## HfB2 in P-3m1, Al substituting for B, 1 in 36
PBEsol results
density of electronic states g(E) within roughly 0.4 eV on either side of the Fermi level: 0.097 states/eV per atom

## rock-salt SnSe in Fm-3m, neutral Sn vacancy, 32-atom cell
r2SCAN results
mean outward NN displacement Δr around the defect: 0.034 Å
maximum displacement of a host atom from its unrelaxed position: 0.073 Å

## rhombohedral TaWMo₄Al₂ in R3̄m
PBEsol results
C33: 380.3 GPa
C44: 58.13 GPa
Poisson's ratio (Hill): 0.363
longitudinal acoustic velocity (polycrystalline average): 5.410 km s⁻¹
vt (polycrystal): 2.506 km s⁻¹
ΘD (elastic): 337.6 K

## tetragonal Ti₃WAl₂ in P4/mmm
r²SCAN+D3(BJ)-ATM results
density of electronic states g(E) within roughly 0.4 eV on either side of the Fermi level: 0.641 states/eV per atom

## TiMo3Se8 in P-6m2, neutral Ti interstitial, 36-atom cell, from the pure elements
PET-OMAD-S (machine-learned potential) results
remark: doubtful: it includes the strain energy of another functional's geometry
defect formation energy: -1.3 eV

## monoclinic GeO₂ in C2/m
LDA results
calculated Eg: 2.3 eV
experimental value: GeO2 (rutile, P42/mnm): band gap 4.68 eV (10 K, optical absorption)

## (110)-oriented B2 ScAu surface, film thickness 19.0 Å
HSEsol results
density of electronic states g(E) within roughly 0.2 eV on either side of the Fermi level: 0.581 states/eV per atom

## hexagonal Pt₂Si₃ in P6₃/mmc, rhodium-for-platinum substitution, x_Rh = 25%
HSE06 results
density of electronic states g(E) within roughly 0.4 eV on either side of the Fermi level: 0.222 states/eV per atom

## trigonal PtPdTe₃S in P3m1, ultrathin sheet, thickness of 2 layers
rev-vdW-DF2 results
remark: doubtful
electron work function: 4.6 eV

## (110)-oriented tetragonal ordered Hf₀.₂Zr₀.₄Ti₀.₄N surface in I4mm, film thickness 8.9 Å
N12 results
remark: doubtful: it includes the strain energy of another functional's geometry
specific surface energy: 1.4 J/m^2

## Y3Mn2Ge7 in P2/m, neutral Ge vacancy (site 3 of 4), 24-atom cell, from the pure elements
PET-OMat-S (machine-learned potential) results
defect formation energy: 1.5 eV

## imiterite (Ag2HgS2) in P21/c, (010) surface, 3.9 Å film
HSE12s results
calculated direct band gap: 2.498 eV

## monoclinic Cu₁₁Sb₃ in Pm, neutral copper antisite on the antimony site (site 1 of 3), 28-site supercell
r²SCAN+SOC results
density of electronic states g(E) within roughly 0.4 eV on either side of the Fermi level: 0.266 states/eV per atom

## V2WRh in P4/mmm, (110) surface, 6.4 Å film
r²SCAN+SOC results
density of electronic states g(E) within roughly 0.2 eV on either side of the Fermi level: 1.178 states/eV per atom

## trigonal Cd₅ZnSe₃Te₃ in P3m1, bismuth-for-tellurium substitution (site 2 of 3), substituted fraction x = 1/9
HSE06 results
remark: doubtful: a missing or small moment may come from starting with too little spin, or none
calculated max. energy gap near EF: 0.787 eV
calculated E_gap (HOMO-LUMO): 0.000 eV
total magnetic moment per cell: 0.000 μB
maximum site-projected spin moment: 0.000 μB

## RuRhGa2 in P4/mmm, Au substituting for Rh, 1 in 8
PBEsol results
density of electronic states g(E) within roughly 0.4 eV on either side of the Fermi level: 0.347 states/eV per atom